DFT results

Calculations on TiWO$_5$ (titanium tungsten oxide) (Pmc2$_1$) (uniaxial strain ε = +1.5% along [100]) with PBEsol yield an electron effective mass m* of 1.06 m0.

Calculations on Ir2NbGe2 (I4/mmm) with RPA@r2SCAN yield a heat of formation of -0.1 eV per atom.

Calculations on Mg1 S2 Se2 Zn3 (Fmm2) with TASK yield a calculated minimum direct band gap of 3.518 eV.

With SCAN, we obtain for Mn1 O6 Ra1 Te1 (P312) (pressure: 4 GPa) a V/N of 15 Å³/atom.

With WC, we obtain for CuAlSnSe4 (I-4) a calculated E$_g$ of 0.7 eV. In the lab, CuAlSnSe4 (tetragonal) shows a band gap of 1.9 eV.

Calculations on ZrTa2Fe3 (P4/mmm) (spins ferromagnetic) with LDA yield an electronic DOS in a window of about ±0.4 eV centered on the Fermi energy of 0.908 states/eV per atom, a DOS spin polarization near E$_F$ of 37.14 % and a maximum local spin moment of 0.817 μB.

With HSE06, we obtain for BeAs2 (C2/c) (+0.8% biaxial strain in the (001) plane) a lattice parameter along the a axis of 10.74 Å, a lattice parameter b of 10.74 Å, a lattice constant c of 8.322 Å, a theoretical density of 4.647 g/cc, an average nearest-neighbour interatomic distance of 2.236 Å and a shortest bond length from As to its first coordination sphere of 2.209 Å.

With rev-vdW-DF2, we obtain for As2 F2 O6 Zr1 (P-3m1) a V/N of 15 Å³/atom.

With MGGAC, we obtain for Y$_3$CuSe$_6$ (yttrium copper selenide) (P-1) (uniaxial strain ε = +3% along [001]) a calculated E$_g$ of 0.0 eV.

Calculations on the V-Pt compound VPt$_7$ (Fm-3m) (pressure: 8 GPa) with optPBE-vdW yield a V/N of 15 Å³/atom.

Calculations on IrSbP (P21/c) (+1.6% biaxial strain in the (001) plane) with HSE06 yield a calculated minimum direct band gap of 1.480 eV, a strain energy of 11.28 meV/atom and an average in-plane normal stress (+ tensile, − compressive) of 6.080 GPa.

Calculations on the Ca-Zn-Bi compound CaZn$_2$Bi$_2$ (P-3m1) with r2SCAN yield a V/N of 27 Å³/atom.

Calculations on Ti2GaC (R3m) (-1% uniaxial strain along [1-100]) with r2SCAN+SOC yield an electronic DOS in a window of about ±0.2 eV centered on the Fermi energy of 0.294 states/eV per atom and a Fermi velocity averaged over the Fermi surface of 4.725 10⁵ m/s.

With r2SCAN, we obtain for the Co-Ni-Pt compound CoNiPt$_2$ (Pmmm) (Pmmm site ordering, fraction of unlike pairs = 50%) a net spin moment of 0.9 Bohr magnetons per atom.

Calculations on In6AlAs7 (R3m) with HSE06 yield a calculated E$_g$ of 0.6 eV.

With r2SCAN+D3(BJ), we obtain for CO$_2$-III (Cmce) (under biaxial strain of +0.75% in the (010) plane) (remark: without LO-TO splitting) a highest Γ-point phonon frequency of 2390 1/cm. As measured, CO2 (alpha-CO2 (cubic), Pa-3) has a highest zone-centre phonon of 2344 cm⁻¹ (film, 65 K, infrared transmission spectroscopy).

Calculations on TiW2CuCo8 (P3m1) with r2SCAN yield a theoretical density of 10.88 g/cc, an average nearest-neighbour interatomic distance of 2.437 Å, a lattice parameter along the a axis of 4.702 Å, a lattice constant c of 7.573 Å and a mean distance d$_{avg}$ of the 16 nearest atoms from the Cu site of 2.766 Å.

With optPBE-vdW, we obtain for Ti3Co2NiSi3 (Cm) (+0.75% biaxial strain in the (001) plane) an electronic DOS in a window of about ±0.2 eV centered on the Fermi energy of 0.632 states/eV per atom.

With PET-OMat-S (machine-learned potential), we obtain for CdZnTe$_2$ (cadmium zinc telluride) (P3m1) a heat of formation of -0.4 eV per atom.

With HSE06+D3, we obtain for Ga2TeSe (P63mc) a calculated E$_g$ of 1.3 eV. In experiments on GaTe0.5Se0.5 (alloy, monoclinic, C2/m), the band gap is 1.8 eV (nanostructure, photoluminescence).

With PBEsol, we obtain for Al2 Ga2 N1 P3 (P3m1) (uniaxial strain ε = -1.5% along [0001]) (remark: doubtful: the gap is so narrow that the bands may be inverted) an electron effective mass m* of 0.15 m0.

With r2SCAN, we obtain for Ga1 In1 N4 Sn1 Zn1 (Aem2) (Cm site ordering, fraction of unlike pairs = 100%) a V/N of 13 Å³/atom.

With PBEsol, we obtain for Pb2Mg3SnS6 (P3m1) a G$_H$ of 36.61 GPa, an aggregate Young's modulus Y (VRH) of 93.09 GPa, an elastic stiffness coefficient c$_{11}$ of 105.1 GPa, an elastic stiffness coefficient c$_{12}$ of 43.13 GPa, an elastic stiffness coefficient c$_{13}$ of 49.51 GPa and an elastic stiffness coefficient c$_{33}$ of 117.9 GPa.

With LDA, we obtain for S1 Sb1 U1 (P4/nmm) a heat of formation of -0.9 eV per atom.